DFT results

| crystal | symmetry | system | lab value | theory | remark | result |
|---|---|---|---|---|---|---|
| Mg3CuO4 | No. 221 | - | - | PBEsol+SOC | - | density of states within about 0.4 eV of the Fermi energy 0.170 states/eV per atom |
| Mo2GaC MAX phase | - | -2% uniaxial strain along [1-100] | - | HSE06 | - | volume per atom 12.9 A^3/atom |
| YMoN3 | Ama2 | +1.5% biaxial strain in the (010) plane | - | PBEsol | doubtful | total (electronic + ionic) dielectric constant 30.2 |
| CuPdNi2Ge2 | P4mm | - | - | HSE03 | - | calculated bandgap 0.00 eV |
| KTlInNbTe4 | No. 23 | - | - | r2SCAN | without LO-TO splitting | ω_max(Γ) 267 1/cm |
| ordered Ge0.25Si0.75 | No. 122 | +1.5% uniaxial strain along [100] | Ge0.25Si0.75 (diamond-type random alloy, Fd-3m): highest zone-centre phonon = 502 cm⁻¹ (film, 300 K, Raman scattering) | GFN1-xTB (tight binding) | without LO-TO splitting | ω_max(Γ) 431 1/cm |
| Ta3Mo3Ge2Si | P-62m | - | - | r2SCAN | - | calculated bandgap 0.00 eV |
| Zr4GaSi | No. 97 | - | - | r2SCAN | - | lattice parameter a 6.663 Å; cell length c 5.375 Å; density 6.441 g/cm3; mean nearest-neighbour distance 2.799 Å |
| ordered Mg0.75Zn0.25Pt | No. 139 | - | - | PET-OMAD-S (machine-learned potential) | - | Hill-averaged shear modulus GH 64.93 GPa; VRH-averaged elastic modulus E 169.0 GPa; elastic stiffness constant C11 215.8 GPa; elastic stiffness constant C12 103.1 GPa; elastic stiffness constant C13 115.7 GPa; elastic stiffness constant C33 180.5 GPa |
| ZrNbW2Ge2 | No. 99 | - | - | HSEsol | - | volume per atom 16.6 A^3/atom |
| Cd2Nb2S7 | No. 12 | - | - | HSE06 | - | calculated bandgap 1.20 eV |
| TiP2S6 | R3 | - | - | rVV10 | - | B0 23 GPa |
| Sc2InAl3N6 | No. 6 | - | - | r2SCAN | - | volume per atom 10.0 A^3/atom |
| zinc-blende Si0.5Ge0.5 | - | at 1.5 GPa | - | GFN1-xTB (tight binding) | - | volume per atom 22.7 A^3/atom |
| ordered Rb0.5K0.5AuC2 | No. 115 | - | - | LDA | - | highest Γ-point phonon frequency of the simulation cell 2034 1/cm; KAuC2–RbAuC2 mixing energy (P42/mmc endmembers as reference) -2.551 meV/atom |
| Sn5Ge4Si | R3m | - | - | r2SCAN | without LO-TO splitting | ω_max(Γ) 337 1/cm |
| Ca2SnSe2S2 | No. 55 | - | - | PBEsol | - | polycrystalline transverse sound velocity 2.622 km/s; θD from elastic constants 301.9 K |
| Heusler TiCu2Al | - | +1.6% biaxial strain in the (001) plane | - | r2SCAN | - | lowest zone-centre optic mode frequency (negative when imaginary) 139.9 1/cm |
| MgZn2Se2Te | No. 156 | - | - | PBEsol on HSE06 bands + spin-orbit coupling | - | isotropically averaged electron mobility μe at 300 K 612.6 cm2/V·s; 300 K electron mobility parallel to the basal plane 610.0 cm2/V·s; mobility of electrons parallel to the c axis at T = 300 K 617.7 cm2/V·s; orientation-averaged mobility of holes at 300 K 40.95 cm2/V·s; μh,ab (300 K) 61.12 cm2/V·s; hole mobility along the c axis at 300 K 0.622 cm2/V·s |
| TaNbVW | F-43m | - | - | AM05 | - | density of states within about 0.2 eV of the Fermi energy 1.162 states/eV per atom; average Fermi velocity 5.251 10⁵ m/s |
| MnAgZnIn | No. 99 | - | - | r2SCAN+SOC | - | calculated bandgap 0.00 eV |
| BaSrPd2As2 | P-3m1 | - | - | HSE06 | - | B0 67 GPa |
| Heusler HfPd2Sn | - | - | - | HSE06 | doubtful: it includes the strain energy of another functional's geometry | ΔEf -0.89 eV/atom |
| CuHg2GaTe3S | Cm | +3.6% biaxial strain in the (001) plane, other dimensions held | - | r2SCAN | - | strain energy 22.03 meV/atom; half-trace of the in-plane stress tensor (compression negative) 3.097 GPa |